Computed values

| Crystal | Symmetry | Theory | Remark | Computed energy gap [eV] | experimental value |
|---|---|---|---|---|---|
| Sn$_4$Rh | Pmmn | PBE | - | 0.0 | - |
| YKTe$_2$ | R-3m | PBE | - | 1.3 | - |
| Ni3AlC | Pm-3m | r²SCAN | - | 0.0 | - |
| MnSi2B2O8 | P321 | r2SCAN+U | - | 5.7 | - |
| La$_2$SrH$_8$ | I4/mmm | DD-RSH-CAM with spin-orbit coupling | - | 1.3 | - |
| Ca4Ag4Cd | I4/mmm | PBEsol | - | 0.0 | - |
| Ag2HgSiTe4 | Pmn21 | r2SCAN+rVV10 | - | 0.3 | - |
| HgLuCsTe$_3$ | Cmcm | HSE06 | - | 1.7 | - |
| Si(CN)Cl3 | R3m | HSE06 | - | 7.0 | - |
| PbTl$_4$Se$_3$ | P4/ncc | HSE06 | - | 0.4 | band gap = 0.34 eV (tetragonal, single crystal, ellipsometry / UV-vis diffuse reflectance) |
| K2Mo3S13 | Cm | r²SCAN | - | 1.5 | - |
| HgLi$_2$GeO$_4$ | I-42m | r2SCANh | - | 2.3 | - |
| ZnCuScY | P4/nmm | r²SCAN | - | 0.0 | - |
| HgLuNaF$_6$ | P3 | DD-r2SCANH with spin-orbit coupling | - | 7.6 | - |
| AgSrP | P-62m | HSE06 | - | 0.0 | - |
| YPt5 | P63mc | r²SCAN | - | 0.0 | - |
| AuAgF$_8$ | C2/m | PBE | - | 0.1 | - |
| K2Mg(CO3)(HCO3)2·H2O | P1 | PBE0 | - | 6.7 | - |
| potassium tetrafluoroargentate(III) | I4/mcm | HSE06 | - | 3.9 | - |
| Zn(OH)2·3H2O | P1 | r2SCAN+rVV10 | - | 4.2 | - |
| SnPdPr | P-62m | PBE | 4f levels left out | 0.0 | - |
| anti-Ruddlesden–Popper Ba$_4$As$_2$O | - | HSE06 | - | 1.2 | - |
| Y2VReN6 | R3 | HSE06 | - | 1.9 | - |
| HoNa2RbBr6 | C2 | HSE06 | 4f levels left out | 5.8 | - |